[MS1] As₂Ni₄Yb (P4₂/mnm): near-Fermi-level density of states (DOS, window half-width ≈ 0.4 eV) = 0.739 states/eV per atom
[DFT (r2SCAN)] Si₃Ti₅ (P6₃/mcm), Na_Ti (15-fold site), 1/20 substitution: substitution energy = 2.92 eV
[MS-PBEl] AgHfTa(100) surface (P4/nmm), film thickness 13.5 Å: WF = 3.63 eV
[hybrid DFT (HSE06)] Au8Ga2Sb (C2/m), (110) surface, 11.2 Å film (remark: doubtful: the cells may differ in a second way, such as a distortion that only some of them made, so their differences needn't come from the stated change): WF = 4.75 eV
[DFT (r2SCAN)] Al₂OSc₆ (Fm3̄m), N_O, 1/4 substitution: lattice parameter along the a axis = 8.839 Å, avg. dopant–NN distance (6 neighbors) = 2.174 Å, change in average atomic volume = 0.343 %
[PBEsol+D3(BJ)] RbCuCl3 (I4/mcm): near-Fermi-level density of states (DOS, window half-width ≈ 0.2 eV) = 0.190 states/eV per atom
[r²SCAN+rVV10] Au₂NiPdSn₆(010) surface (P2₁/c), film thickness 6.4 Å: γ_surf = 0.75 J/m²
[rMS-RPBEl] Pd₂SbTi (P4/mmm), Ge_Sb, 1/8 substitution: near-Fermi-level density of states (DOS, window half-width ≈ 0.4 eV) = 0.678 states/eV per atom
[r²SCAN+rVV10] Nb2W2O11 (R-3m), sheet, 1 layer: E_vac − E_VBM = 9.30 eV
[r²SCAN+rVV10] Bi₂MnO₆Zn (R3), Zn_Bi (q = 0) (site 1 of 2), 30-site supercell: net spin magnetic moment per cell = 8 μ_B, largest single-site spin moment (m_max) = 2.616 μ_B
[HLE16] wurtzite-stannite Cu₂MgS₄Si, Ni_Si, 1/4 substitution (remark: doubtful: the moment doesn't fit the electron count, so bands are partly filled on this k-mesh): calculated largest gap near EF = 2.365 eV, calculated energy gap between occupied and unoccupied states = 0.000 eV [lab value: undoped Cu2MgS4Si (Pmn21): band gap 3.2 eV (powder, UV/Vis/NIR diffuse reflectance)]
[DFT (LDA)] I₂NbSe₂ (C2/m), 2D sheet, 2-layer stack: calculated Eg (direct) = 1.103 eV
[BEEF-vdW] FePtPdNi (I-4m2), (100) surface, 3.8 Å film: net magnetization = 1.19 μB/atom
[hybrid DFT (HSE06)] AgFr₃K₂Sb₂ (R3̄m), P_Sb, 1/8 substitution: calculated largest gap near EF = 1.270 eV, calculated energy gap between occupied and unoccupied states = 1.270 eV
[OFR2] HfMo₈Nb₂(001) surface (C2/m), film thickness 20.6 Å: near-Fermi-level density of states (DOS, window half-width ≈ 0.2 eV) = 0.722 states/eV per atom
[hybrid DFT (HSE06)] Nb₃Pt₂V₃(101̄0) surface (R32), film thickness 4.0 Å: calculated energy gap = 0.00 eV
[hybrid DFT (HSE06)] CoCuLaP₂(100) surface (I4̄m2), film thickness 7.9 Å: near-Fermi-level density of states (DOS, window half-width ≈ 0.2 eV) = 0.324 states/eV per atom
[PBEsol+DMFT] BaLaMn₂S₅ (P4/mmm) (remark: not the ground state): maximum long-time d-shell magnetic moment in the paramagnetic phase = 4.019 μ_B, maximum short-time (τ = 0) d-shell moment = 4.124 μ_B
[DFT (r2SCAN)] hexagonal B₂Nb, Y_Nb, 4.17% Y substitution: lattice parameter along the a axis = 3.106 Å, length of lattice vector c = 3.348 Å, avg. dopant–NN distance (12 neighbors) = 2.494 Å, change in average atomic volume = 0.984 %
[SevenNet-0 (machine-learned potential)] O₁₀Ti₃Zn₂Zr (Cm): cell volume per atom = 12.4 Å^3/atom
[DFT (r2SCAN)] Al₅CdCo₆Si₃ (C2/m), close dopant pair: near-Fermi-level density of states (DOS, window half-width ≈ 0.4 eV) = 0.603 states/eV per atom, defect–defect interaction energy (negative if attractive) = -0.244 eV
[PBEsol+DMFT] Co₇Ir (Fm3̄m), Cu_Co (next to 12 Co), 1/28 substitution: maximum long-time d-shell magnetic moment in the paramagnetic phase = 0.856 μ_B, maximum short-time (τ = 0) d-shell moment = 1.662 μ_B
[PET-OMat-S (machine-learned potential)] AlCr₄(110) surface (I4/m), film thickness 4.5 Å: γ_surf = 3.32 J/m²
[rev-vdW-DF2] Mo₃NbS₂Se₆ (P3m1), V_Mo (q = 0) (site 3 of 3), 36-atom cell, chemical potentials of the pure elements: defect formation enthalpy ΔHf = 5.47 eV